First-principles data

| formula | space group | case | expt. | theory | remark | net magnetic moment [μB per atom] |
|---|---|---|---|---|---|---|
| Fe2Pt2Ga | C2/m, #12 | - | - | SCAN+rVV10 | doubtful: it relaxed to a cell whose proportions differ from the given one's by over 8% | 1.29 |
| InFeF6 | P-1, #2 | -1% uniaxial strain parallel to [11-20] | - | PBEsol0 | - | 0.00 |
| Sc2HfCo3 | P4/mmm, #123 | - | - | HSEsol | - | 0.21 |
| FeAgO4 | I-4, #82 | - | - | PBEsol+SOC | - | 0.16 |
| FeIr5 | Cmmm | - | - | r2SCAN | - | 0.00 |
| Sr2Fe2OSe2F2 | I4/mmm, #139 | external pressure of 12 GPa | - | HSE12s | - | 0.89 |
| W3Mn | Cmmm, #65 | - | - | vdW-DF-cx | - | 0.37 |
| magnesiocoulsonite (MgV2O4) | - | -0.8% uniaxial strain parallel to [001] | - | rev-vdW-DF2+U | not the ground state | 0.57 |
| ScCo3B | Pm-3m, #221 | - | - | r2SCAN+SOC | - | 0.22 |
| MnHgCl2 | C2/m, #12 | ε_biax = +1.6% in the (010) plane | - | LDA | - | 0.00 |
| Sc3CoAl4 | Im-3m, #229 | - | - | PBEsol | - | 0.17 |
| L10 FePt | - | external pressure of 3 GPa | FePt (P4/mmm) at ambient pressure: net moment 1.7 μB/atom | HSE06 | - | 1.82 |